formula; symmetry; system; observed; functional; mean atomic volume [Å³ per atom]
YAlO3; I4/mcm; at 2 GPa; YAlO3 (P63/mmc) at ambient pressure: volume = 12.34 Å³/atom (diffraction); PBE; 10.2
β-elemental tin; -; -; volume = 27.05 Å³/atom (diffraction); GFN1-xTB (tight binding); 22.2
Ga4Te2SeS; P3m1, no. 156; (0001) plane strained biaxially by -1.2%; -; PBE+D3(BJ); 26.1
SiSn; I-4m2, no. 119; external pressure of 6 GPa; -; PET-OMat-S (machine-learned potential); 20.3